Computed values

According to GGA-PBE, ordered Cd0.5Hg0.5S0.5Te0.5 (space group #123) has a volume of 25.3 Å³/atom.
At the GGA-PBEsol level, As1 O6 Pb1 Sb1 (space group #149) (-1.2% biaxial strain in the (0001) plane) shows a volume of 13.7 Å³/atom.
According to r²SCAN, MgBa2TeO6 (space group Fm-3m) has a volume of 13.5 Å³/atom.
According to SevenNet-l3i5 (machine-learned potential), Au1 In1 N2 Sr4 (space group #38) has a volume of 25.4 Å³/atom.
At the GGA-PBEsol level, ordered Ta0.25Nb0.75N (space group #187) (+1.5% biaxial strain in the (10-10) plane) shows a volume of 10.6 Å³/atom.
At the PET-OMat-S (machine-learned potential) level, Ge1 Mo2 Si5 V1 (space group #107) shows a volume of 13.6 Å³/atom.
At the r²SCAN level, Hf1 O8 Si1 Sn2 (space group #12) shows a volume of 11.0 Å³/atom.
According to GGA-PBE, HfZr2CN2 (space group C2) has a volume of 12.3 Å³/atom.
At the GGA-PBE level, ordered TiSi0.5Ge0.5 (space group #47) (+3% biaxial strain in the (001) plane) shows a volume of 15.6 Å³/atom.
At the GGA-PBEsol level, ordered Mg0.5Cd0.25Hg0.25Te (space group #8) (-0.75% biaxial strain in the (001) plane) shows a volume of 33.7 Å³/atom.
According to GGA-PBEsol, Nb4Hf4CN7 (space group Amm2) (at 5 GPa) has a volume of 10.9 Å³/atom.
At the GGA-PBEsol level, Be1 Cu1 O2 (space group #122) shows a volume of 8.7 Å³/atom.
At the GGA-PBE level, Sr2TiVO6 (space group P4/mmm) (-0.8% biaxial strain in the (100) plane) shows a volume of 11.8 Å³/atom.
At the EAM (force field) level, Mg1 Pb1 (space group #51) (+1% uniaxial strain along [010]) (remark: doubtful: it relaxed to a cell whose proportions differ from the given one's by over 8%) shows a volume of 25.7 Å³/atom.
According to GGA-PBE, F3 Li1 Na2 (space group #164) (+1% biaxial strain in the (0001) plane) has a volume of 11.5 Å³/atom.
At the MACE-MPA-0 (machine-learned potential) level, Ni2GeSi (space group Pmc21) (+3% uniaxial strain along [001]) shows a volume of 12.9 Å³/atom.
At the PET-OMat-S (machine-learned potential) level, Lu1 Te1 (space group #187) shows a volume of 27.8 Å³/atom. In experiments on Lu1 Te1 (Fm-3m), the volume is 26.48 Å³/atom (diffraction).
At the GGA-PBEsol level, Bi1 Na1 S2 (space group #166) (+2.25% biaxial strain in the (0001) plane) shows a volume of 24.0 Å³/atom.
According to PBE+D3(BJ), Mo1 S1 Se1 (space group #187) has a volume of 18.4 Å³/atom.
At the PET-OMat-S (machine-learned potential) level, cubic perovskite PbTiO3 (started as Pmmm) shows a volume of 12.5 Å³/atom. As measured, PbTiO3 (P4mm) has a volume of 12.68 Å³/atom (298 K, diffraction).
At the GGA-PBEsol level, CSe2 (space group Ima2) shows a volume of 23.6 Å³/atom.
According to EAM (force field), Co1 Fe1 Ni1 Pt1 (space group #47) (+1% biaxial strain in the (001) plane) has a volume of 11.8 Å³/atom.
According to GGA-PBE, B4 Ru1 (space group #58) has a volume of 8.2 Å³/atom.
According to r²SCAN, Ge1 O4 Zr1 (space group #113) has a volume of 11.1 Å³/atom. In experiments on Ge1 O4 Zr1 (I41/a), the volume is 10.41 Å³/atom (diffraction).